Ba2LuO3F [P4/nmm] was studied in DFT-HSE06, where its calculated smallest direct gap equals 4.845 eV, its hole mass (harmonic mean over directions) equals 1.176 m_e, its shear modulus (Hill average) equals 40.50 GPa, its Young's modulus (Hill average) equals 105.1 GPa, its elastic constant C11 equals 148.2 GPa and its elastic constant C12 equals 54.94 GPa. Within MACE-MPA-0 (machine-learned potential), Mg$_{2}$CdZnS$_{4}$ (magnesium cadmium zinc sulfide) [Cm] (remark: without LO-TO splitting) is found to have a highest zone-center phonon of 333 cm-1. the Co-Ga-Al compound Co$_{2}$GaAl [P4/mmm] was studied in BEEF-vdW, where its volume equals 12 Å³/atom. Within HSE06+D3, strontium iodide [R$\bar{3}$m] is found to have a calculated band gap of 4.8 eV. Ge$_{4}$AsP$_{3}$ [I4mm] was studied in DFT-r2SCAN, where its volume equals 18 Å³/atom. Within DFT-r2SCAN, the Ba-Ag-Al-Sn compound BaAg$_{2}$AlSn [Imm2] is found to have a formation energy of -0.3 eV/atom. Sr$_{2}$FeTaO$_{6}$ (strontium iron tantalum oxide) [Fm$\bar{3}$m] was studied in PET-OMat-S (machine-learned potential) (remark: not the ground state), where its volume equals 13 Å³/atom. In the lab, Sr2FeTaO6 (P21/c) shows a volume of 12.57 Å³/atom (diffraction). Within DFT-r2SCAN, the La-Ru-Zn compound La$_{3}$RuZn$_{2}$ [P4/mmm] (-2.4% (001) biaxial strain) is found to have a strain normal to the (001) plane of 3.102 %. Within DFT-r2SCAN, Zn$_{2}$HgS$_{3}$ (zinc mercury sulfide) [I2$_{1}$2$_{1}$2$_{1}$] is found to have an electron effective mass of 0.13 m_e. BeZn2SeTeS [Cm, no. 8] was studied in DSH, where its calculated band gap equals 2.8 eV. Mg$_{6}$SeTe$_{5}$ [R3] was studied in vdW-DF3-opt2, where its volume equals 32 Å³/atom. CaAuSb (calcium gold antimonide) [P6$_{3}$mc] was studied in DFT-PBEsol, where its bulk modulus equals 63 GPa.